DFT results

compound & symmetry & system & method & remark & result & measured \\
\hline
Pd₃Sb₂ & Ibam & - & DFT (PBEsol) & - & volume 18.6 Å³ per atom & - \\
In₂Ni₃AgZr₂ & P4̄m2 & uniaxial [001] strain of +3% & HSE06 hybrid DFT & - & computed band gap 0.00 eV & - \\
Ca2CoTeO6 & P21/c & spins alternating (001) planes & HSE06 hybrid DFT & - & computed smallest direct gap 3.594 eV; largest spin moment on one atom 2.720 μB & Ca2CoTeO6 (P21/c): ordered moment = 2.37 μB (for Co, at 2.2 K, by neutron diffraction, on a powder) \\
CuCo & P3̄m1 & under 10 GPa & DFT (PBEsol) & - & magnetic moment 0.75 μB per atom & - \\
InMnTa₂ & P4/mmm & - & AM05 & doubtful & mean Fermi velocity 3.530 10⁵ m/s & - \\
ordered In₂S₀.₅Se₁.₅Te & R3m & in the Sb₄SSe₃Te₂ lattice & TASK & - & computed band gap 0.00 eV & - \\
Mo2InC & R3m & - & r2SCAN meta-GGA & - & density of states within about 0.2 eV of the Fermi level 0.549 states/eV per atom; mean Fermi velocity 4.637 10⁵ m/s & - \\
orthorhombic inverse perovskite Ca₃SiO & Pnma & under 4.5 GPa & LC-ωPBE & - & computed band gap 4.48 eV & Ca3SiO (Pnma) at ambient pressure: band gap = 0.87 eV (powder, diffuse reflectance) \\
CrHf₄N₄ & I4/m & in the Hf₄TiN₄ lattice & BLYP & - & density of states within about 0.2 eV of the Fermi level 0.375 states/eV per atom; spin polarisation near the Fermi level -16.73 %; largest spin moment on one atom 1.219 μB & - \\
SnF₄ & C2/c & under 4 GPa & PBEsol+D3 & - & computed band gap 3.37 eV & - \\
ordered Pt₂Ge₀.₅Si₀.₅ & P4/mmm & - & DFT (PBEsol) & - & formation energy -0.57 eV per atom & - \\
ordered CdSiSb₁.₅P₀.₅ & C2 & - & r2SCAN meta-GGA & - & computed smallest direct gap 0.813 eV & - \\
Ge₃SSe₅ & P31m & - & rev-vdW-DF2 & - & bulk modulus 35 GPa & - \\
CuAg₃Br₈ & R3̄m & under 4 GPa & r2SCAN meta-GGA & - & density of states within about 0.4 eV of the Fermi level 0.756 states/eV per atom & - \\
Rb₂SbSeCl₅ & I4mm & - & PET-MAD-S 1.6 (machine-learned potential) & - & elastic constant C44 10.52 GPa; Poisson's ratio (Hill average) 0.254; longitudinal speed of sound in a polycrystal 2.740 km/s; transverse speed of sound in a polycrystal 1.573 km/s; elastic Debye temperature 167.1 K & - \\
Ga₃In₃S₂Te₄ & Cm & - & r2SCAN meta-GGA & doubtful: it includes the strain energy of another functional's geometry & formation energy -0.48 eV per atom & - \\